According to PBEsol, the B20 cobalt monosilicide(001) surface (P2$_1$3) (film 8.8 angstroms in thickness) has a work function φ of 4.60 eV. In the lab, CoSi (P213) shows a work function of 4.87 eV (polycrystal).
According to optB88-vdW, a (101) film of Co2B (about 8 Å thick, with C for the outermost B) has a work function φ of 4.54 eV.
According to r2SCAN+rVV10, the Heusler VMn$_2$Al(110) surface (film 4.1 angstroms in thickness) (remark: doubtful) has a work function φ of 4.59 eV.
According to PBE, the (010) surface of TiSi (Cmmm) (8.2 Å film) has a work function φ of 3.58 eV.
At the PBE level, the Ti$_3$Sn$_2$Sb$_2$(001) surface (C2/m) (film 10.7 angstroms in thickness) shows a work function φ of 4.29 eV.
At the PBE level, the PbMgO$_2$(100) surface (P4/nmm) (film 4.8 angstroms in thickness) shows a work function φ of 4.36 eV.
At the r2SCAN+rVV10 level, a nanosheet of 2H-tantalum disulfide (P6$_3$/mmc) (4L) shows a work function φ of 6.12 eV. When TaS2 (P63/mmc) is measured, the work function is 5.6 eV.
At the PBEsol level, the D022 tantalum trialuminide(100) surface (I4/mmm) (film 3.9 angstroms in thickness) shows a work function φ of 4.32 eV. In the lab, TaAl3 (phase not stated) shows a work function of 3 eV (1500 K, approximate).
At the PBE level, the ReCoP(010) surface (Pnma) (film 5.7 angstroms in thickness) shows a work function φ of 5.08 eV.
At the PBE level, the (100) surface of PdNiGe2 (Pmn21) (5.4 Å film) shows a work function φ of 4.35 eV.
At the PBEsol level, the BaSrBi(100) surface (I4/mmm) (film 5.1 angstroms in thickness) shows a work function φ of 2.19 eV.
At the PBEsol level, the FeCoB$_2$(100) surface (Pmn2$_1$) (film 7.5 angstroms in thickness) shows a work function φ of 5.15 eV.
At the PBE level, the B2 nickel monoaluminide(110) surface (Pm-3m) (film 18.2 angstroms in thickness) shows a work function φ of 4.75 eV. Experimentally, it has a work function of 4.8 eV (single crystal, (110) face).
According to PBE, the lithium osmate(11-20) surface (R-3c) (film 10.2 angstroms in thickness) has a work function φ of 5.23 eV.
At the PBE level, the (001) surface of HfPtSi (Pnma) (15.1 Å film) shows a work function φ of 4.14 eV.
At the rev-vdW-DF2 level, a sheet of GeBi2Se4 (R3m) (1 layer) (remark: doubtful) shows a work function φ of 5.07 eV.
According to LDA, a (010)-oriented slab of iron ditelluride (thickness ≈ 9 Å) has a work function φ of 4.83 eV.
According to RPBE, the Cu$_2$HfP$_2$(10-11) surface (P-3m1) (film 8.6 angstroms in thickness) has a work function φ of 5.12 eV.
At the revPBE level, the rock-salt indium monotelluride(001) surface (film 9.4 angstroms in thickness) shows a work function φ of 4.41 eV.
At the revPBE level, the HfTiSi$_2$(100) surface (Pmn2$_1$) (film 5.6 angstroms in thickness) shows a work function φ of 3.60 eV.
At the vdW-DF2 level, a (100)-oriented slab of vanadium dioxide (thickness ≈ 11 Å) shows a work function φ of 5.97 eV.
At the LDA level, the Ir$_3$Rh(010) surface (C2/m) (film 6.8 angstroms in thickness) shows a work function φ of 4.62 eV.
At the PBE level, the hexagonal iron germanide(10-10) surface (film 10.0 angstroms in thickness) shows a work function φ of 4.40 eV.
At the MS2 level, the (110) surface of NbP (I41md) (3.5 Å film) shows a work function φ of 4.24 eV.